{"formula": "MoTaS3Te", "sg": "P3m1, No. 156", "case": "biaxial ε_∥ = +2%, (0001) plane", "xc": "HSE06+D3(BJ)", "density of states within about 0.2 eV of the Fermi energy [states/eV per atom]": 0.162, "spin polarisation in the vicinity of the Fermi level [%]": -55.62, "maximum atom-resolved spin moment [μB]": 0.374, "energy difference ΔE with respect to the unstrained lattice [meV atom⁻¹]": 11.16, "⟨σ_∥⟩ (tension positive) [GPa]": 4.461}
{"formula": "ZnO", "sg": "P6_3/m, No. 176", "xc": "r2SCAN meta-GGA", "volume [A^3/atom]": 14.2, "measured": "ZnO (P63mc): volume = 11.80 Å³/atom (diffraction)"}
{"formula": "BiAu2Ni3", "sg": "P-6m2, No. 187", "xc": "r2SCAN meta-GGA", "density of states within about 0.2 eV of the Fermi energy [states/eV per atom]": 0.846}
{"formula": "Zn5Ba", "sg": "P6/mmm, No. 191", "xc": "r2SCAN meta-GGA", "density of states within about 0.2 eV of the Fermi energy [states/eV per atom]": 0.418, "direction-averaged Drude plasma frequency [eV]": 5.513, "intraband plasma frequency ω_p (E ∥ ab) [eV]": 6.549, "Drude plasma frequency for light polarized along c [eV]": 2.323, "direction-averaged ρλ [10⁻¹⁶ Ω m²]": 13.67, "resistivity–mean free path product in the basal plane [10⁻¹⁶ Ω m²]": 10.10}